First-principles data

WC run on Fe3 Ni2 Pt1 (C2/m), +3% biaxial strain in the (001) plane finished: total magnetic moment per atom = 1.6 μB/atom
HSEsol run on F6 Fe1 Li1 Tl2 (P-3m1) finished: total magnetic moment per atom = 0.5 μB/atom
LAK run on RuIr4Co3 (P2), +6.75% shear strain between [001] and [010] finished: total magnetic moment per atom = 1.2 μB/atom
DFT-r2SCAN run on F7 K1 Mn1 Rb2 (P4/mbm) finished: total magnetic moment per atom = 0.3 μB/atom
WC run on L12 PtNi3 finished: total magnetic moment per atom = 0.6 μB/atom; vs measured: saturation moment per atom = 0.38 μB (Cu3Au type (L1_2), ordered, annealed, ordered; extrapolated to 0 K)
PBE+U run on ordered Cs0.5K0.5MnF3 (P4/mmm) finished: total magnetic moment per atom = 0.0 μB/atom
DFT (LDA) run on chromous bromide (P42/mnm), at 3 GPa finished: total magnetic moment per atom = 1.3 μB/atom
PBE+U run on SrCr2O4 (Pmn21) finished: total magnetic moment per atom = 0.0 μB/atom
SCAN run on Mn2 S3 Zn1 (Immm) (remark: not the ground state) finished: total magnetic moment per atom = 1.6 μB/atom
PBE+D3(BJ) run on Se8 Sn1 Ti2 V1 (P-3m1), -3.6% biaxial strain in the (0001) plane, other dimensions held finished: total magnetic moment per atom = 0.1 μB/atom
DFT-r2SCAN run on Ga1 Mn3 (P21/m), +1% biaxial strain in the (010) plane (remark: doubtful: the run may have ended in a false, metastable or unconverged electronic or spin state) finished: total magnetic moment per atom = 0.0 μB/atom; vs measured: unstrained Ga1 Mn3 (tetragonal D0_22, I4/mmm): saturation moment per atom = 0.25 μB (approximate value)
DFT-PBEsol run on Co1 Mn1 Se1 (F-43m) finished: total magnetic moment per atom = 1.3 μB/atom
DFT-PBE run on Co1 Fe1 (R-3m) finished: total magnetic moment per atom = 2.0 μB/atom; vs measured: Co1 Fe1 (Pm-3m): saturation moment per atom = 2.42 μB (ordered alloy)
DFT-PBE run on CoNi3O4 (Cmmm), +2% uniaxial strain along [001] finished: total magnetic moment per atom = 1.1 μB/atom
WC run on Co1 W5 (Cmmm), at 5 GPa finished: total magnetic moment per atom = 0.3 μB/atom
WC run on NiPd (R-3m) finished: total magnetic moment per atom = 0.5 μB/atom
DFT-PBE run on alpha-elemental iron finished: total magnetic moment per atom = 2.2 μB/atom; vs measured: saturation moment per atom = 2.2 μB (bcc)
DFT-PBE run on MoCrGe2S2 (P2/m), +3% biaxial strain in the (001) plane finished: total magnetic moment per atom = 0.0 μB/atom
DFT-r2SCAN run on Pb2CoHgO4 (P4/mmm) finished: total magnetic moment per atom = 0.2 μB/atom
DFT-PBE run on FeB (I41/amd) finished: total magnetic moment per atom = 0.7 μB/atom; vs measured: FeB (Pnma): saturation moment per atom = 0.549 μB (powder, magnetometry)
DFT (LDA) run on Li3 O8 Pd1 Ru3 (R-3m) finished: total magnetic moment per atom = 0.2 μB/atom
DFT-PBEsol run on In2CeAs2 (P-3m1) finished: total magnetic moment per atom = 0.2 μB/atom
DFT-PBEsol run on Cd1 Mn1 Se1 Te1 (Cm), +1.5% uniaxial strain along [100], other dimensions held finished: total magnetic moment per atom = 0.0 μB/atom
DFT-r2SCAN run on Ag1 Cr1 Hf1 S4 (P2/m), +1.6% uniaxial strain along [100] finished: total magnetic moment per atom = 0.4 μB/atom